cubic CaTiO3 in Pm-3m (at 4 GPa) was studied in MACE-MPA-0 (machine-learned potential), where its volume equals 11.5 Å³/atom. In the lab, CaTiO3 (Pnma) at ambient pressure shows a volume of 11.18 Å³/atom (298 K, diffraction).

iron (Fe) in I4/mmm (biaxial ε∥ = -1%, (001) plane) was studied in vdW-DF-C09, where its density of states within about 0.4 eV of the Fermi level equals 1.234 states/eV per atom and its largest spin moment on one atom equals 1.453 μB. As measured, unstrained Fe (fcc, Fm-3m) has an ordered moment of 0.7 μB (for Fe, metastable fcc phase).

Within DFT-PBE, Al3Zr10Sb3 in P-62m is found to have a volume of 21.8 Å³/atom.

Al3GaSb2As2 in Cmm2 (+3.6% biaxial strain in the (001) plane) was studied in PET-OMAD-S (machine-learned potential), where its energy relative to the unstrained cell equals 16.66 meV/atom and its mean in-plane stress, positive in tension equals 2.729 GPa.

Within rigid-ion Morse (force field), Sn3GeO8 in Pmmm (-1.5% biaxial strain in the (001) plane) is found to have an energy relative to the unstrained cell of 9.719 meV/atom and a mean in-plane stress, positive in tension of -9.415 GPa.

Pd2Co3 in R-3m was studied in DFT-PBE, where its magnetic moment equals 1.21 μB/atom.

WNb in Cmmm (-0.75% [010] uniaxial strain) was studied in DFT-PBE, where its density of states within about 0.2 eV of the Fermi level equals 0.655 states/eV per atom, its mean Fermi velocity equals 7.184 10⁵ m/s, its energy relative to the unstrained cell equals 0.483 meV/atom and its uniaxial stress, positive in tension equals -1.290 GPa.

Within DFT-PBE, AlKSTe in Pmm2 is found to have a volume of 32.9 Å³/atom.